DFT results

ordered Sr₀.₅Ca₀.₅ [Fd-3m, no. 227] was studied in r2SCAN, where its volume equals 49 A^3/atom. Within r2SCAN+rVV10, RbMnO₂ [P2₁/m, no. 11] is found to have a volume of 15 A^3/atom. Within r2SCAN, sodium aurate [Pmma, no. 51] is found to have a volume of 14 A^3/atom. Nb2NiIr5 [P4/mmm] was studied in r2SCAN, where its volume equals 14 A^3/atom. ordered AgBr₀.₅Cl₀.₅ [P3m1, no. 156] was studied in HSE06, where its volume equals 29 A^3/atom. tetrasodium orthosilicate [P-42₁c, no. 114] was studied in r2SCAN, where its volume equals 12 A^3/atom. Experiment gives Na4SiO4 (P-1) a volume of 12.71 Å³/atom (diffraction). Mg3TiO4 [P2/c] was studied in r2SCAN, where its volume equals 10 A^3/atom. Within HSE06, CuScPN₃ [Cc, no. 9] is found to have a volume of 11 A^3/atom.